| crystal | space group | case | method | volume [Å³ per atom] | experimental value |
|---|---|---|---|---|---|
| La2PTe | R-3m, #166 | - | r2SCAN+SOC | 31 | - |
| InB4P5 | R3m, #160 | - | PET-OMat-S (machine-learned potential) | 14 | - |
| Rb4NaH5 | R-3m, #166 | - | optB88-vdW | 22 | - |
| LaCuO | P4/nmm, #129 | - | r2SCAN+D4 | 20 | - |
| VMo3N4 | P-6m2, #187 | - | r2SCAN | 10 | - |
| CsRhF6 | R-3 | - | LDA | 15 | - |
| Ru3Zn | P-6m2, #187 | (10-10)-plane biaxial strain: -1% | HISS | 13 | - |
| Ca2CdIBr5 | Cm, #8 | uniaxially strained by +2.4% along [010] | r2SCAN+D3(BJ) | 33 | - |
| SrAgSi | I-4m2, #119 | - | PET-MAD-S 1.6 (machine-learned potential) | 25 | - |
| Ga2PAs | Pmn21, #31 | - | r2SCAN | 21 | - |
| 1T-palladium diselenide | - | external pressure of 1 GPa | r2SCAN+D3(BJ) | 19 | PdSe2 (Pbca) at ambient pressure: volume = 21.20 Å³/atom (diffraction) |
| BaSrZrNbO6 | F-43m | - | SCAN | 14 | - |
| Nb3Cu2 | I4/mmm, #139 | external pressure of 4 GPa | PBEsol | 15 | - |
| Y4NO3 | Pm-3m, #221 | - | r2SCAN | 14 | - |
| beta-tungsten trioxide | Pbcn, #60 | uniaxially strained by -1% along [100] | CHGNet 0.3.0 (machine-learned potential) | 14 | unstrained WO3 (P21/c): volume = 13.22 Å³/atom (diffraction) |
| Rb2In2PbSn | P4mm, #99 | - | MACE-MPA-0 (machine-learned potential) | 38 | - |
| Mo4C3 | R3m, #160 | - | PBEsol | 11 | - |
| Ba3SSe2 | P-3m1, #164 | - | r2SCAN | 35 | - |
| Sc3HfCu2 | P4/mmm, #123 | - | PET-OMat-S (machine-learned potential) | 19 | - |
| Mn2Al3In | Fmmm, #69 | - | r2SCAN | 18 | - |
| NaCl-type gallium phosphide | - | - | MS2 | 17 | GaP (F-43m): volume = 20.24 Å³/atom (diffraction) |
| SnGe2Si5 | Pmm2, #25 | (100)-plane biaxial strain: -2.4% | LDA | 21 | - |
| Na2AgAuF8 | Fmmm, #69 | - | r2SCAN+D3(BJ) | 13 | - |
| GaAlN2 | R-3m | at 3 GPa | r2SCAN | 9 | - |
| Sc3CuGa5 | P-62m, #189 | - | HISS+SOC | 17 | - |
| Cs4Cu4Te3Se | Cm, #8 | uniaxially strained by -4.5% along [100] | PBEsol | 38 | - |
| VGaF6 | R-3 | +1.5% biaxial strain in the (0001) plane | SevenNet-l3i5 (machine-learned potential) | 13 | - |
| NiZnSi | Pmmm, #47 | - | LDA | 13 | - |
| K2AgIrH6 | P-3m1, #164 | - | MACE-MPA-0 (machine-learned potential) | 16 | - |
| half-Heusler MgPtSb | F-43m, #216 | - | TM | 20 | - |
| Ni4NbWAl6 | C2/m | - | PBEsol | 13 | - |
| CuAgGa4As2S4 | C222, #21 | - | PET-MAD-S 1.6 (machine-learned potential) | 21 | - |